First-principles data

TiTa₃Nb₂Ru₆ (space group P4mm) by HISS -> volume 15.4 Å³ per atom
Mn₈CoNi₃Al₄ (space group P-43m), -0.8% uniaxial strain along [110] by DFT (PBEsol) (remark: doubtful) -> volume 11.5 Å³ per atom
Mg₄SeSTe₂ (space group Aem2) by HSE06 hybrid DFT -> volume 28.6 Å³ per atom
Nb8Ti (space group I4/mmm), -2.4% biaxial strain in the (100) plane by r2SCAN meta-GGA -> volume 17.5 Å³ per atom
WMo₂VO₈ (space group P2/m) by DFT (PBEsol) -> volume 10.5 Å³ per atom
CaSn₂Bi₂ (space group R-3m) by DFT (PBEsol) -> volume 31.4 Å³ per atom
TlZn₂I₅ (space group C2) by SevenNet-l3i5 (machine-learned potential) -> volume 45.7 Å³ per atom
MgY₂Ni₄Sn₃ (space group P-4m2) by DFT (PBEsol) -> volume 18.5 Å³ per atom
C8H2Cl4O4 (space group C2/m), at 4.5 GPa by rVV10 -> volume 11.9 Å³ per atom
Cs₂O (space group R-3m) by DFT (PBEsol) -> volume 33.9 Å³ per atom
Mn₂Fe₃Pt₃ (space group R3m), at 6 GPa by MACE-MPA-0 (machine-learned potential) -> volume 13.2 Å³ per atom
V4CoNi3Si4 (space group Pmm2), at 2 GPa by SevenNet-0 (machine-learned potential) -> volume 13.6 Å³ per atom
MnCu₃Te₄ (space group P-43m) by DFT-LDA -> volume 22.8 Å³ per atom
Ti6CSe2 (space group C2/m), -3.6% biaxial strain in the (001) plane by r2SCAN meta-GGA -> volume 14.3 Å³ per atom
Ag2SnSbTe4 (space group P2/m) by r2SCAN meta-GGA -> volume 28.0 Å³ per atom
SnS (space group P6₃/mmc) by r2SCAN meta-GGA -> volume 24.8 Å³ per atom; vs observed: SnS (Pnma): volume = 24.54 Å³/atom (diffraction)
In₂Al₄As₃Bi₃ (space group P3m1) by DFT (PBEsol) -> volume 29.0 Å³ per atom
rock-salt VC (space group Fm-3m) by vdW-DF -> volume 9.4 Å³ per atom; vs observed: volume = 9.14 Å³/atom (diffraction)
YPt₂Sn (space group P6₃/mmc) by rMS-RPBEl -> volume 20.1 Å³ per atom
Cs₂HfBr₅I (space group I4mm), +1% biaxial strain in the (110) plane by r2SCAN meta-GGA -> volume 38.8 Å³ per atom
IrTi₇ (space group Fmmm) by r2SCAN meta-GGA -> volume 16.5 Å³ per atom
Na2SnSeTe (space group P21/m) by r2SCAN meta-GGA -> volume 32.5 Å³ per atom
Cd4SSe3 (space group P4/mmm) by PET-OMAD-S (machine-learned potential) -> volume 21.7 Å³ per atom
C₂₆H₁₀F₂N₄S₂ (space group P-1), at 2 GPa by r2SCAN+D3(BJ) (remark: doubtful: the cell isn't fully relaxed) -> volume 9.9 Å³ per atom; vs observed: C26H10F2N4S2 (P-1) at ambient pressure: volume = 11.63 Å³/atom (298 K, diffraction)
Au4MnTe4 (space group I-42m) by AM05 -> volume 26.7 Å³ per atom
Cu2CdSiTe4 (space group Aem2) by HSE06 hybrid DFT -> volume 28.6 Å³ per atom
CuAlSiTe₄ (space group I-4), -2% biaxial strain in the (001) plane by r2SCAN meta-GGA -> volume 29.2 Å³ per atom
Sc₃RuIr₂Al₃ (space group P-62m) by PET-OMAD-S (machine-learned potential) -> volume 16.3 Å³ per atom
BiNbO₄ (space group C2/c) by SevenNet-l3i5 (machine-learned potential) -> volume 13.7 Å³ per atom; vs observed: BiNbO4 (P-1): volume = 13.55 Å³/atom (diffraction)
CuMoSe₄ (space group P-1), P-1 order with 67% unlike pairs by r2SCAN meta-GGA (remark: doubtful: a label or description may not fit the structure that was computed) -> volume 20.0 Å³ per atom
MoCo₂NiSi₅ (space group Cm) by DFT (PBEsol) -> volume 13.1 Å³ per atom
B2 TiPt by MACE-MPA-0 (machine-learned potential) -> volume 16.1 Å³ per atom; vs observed: volume = 16.26 Å³/atom (diffraction)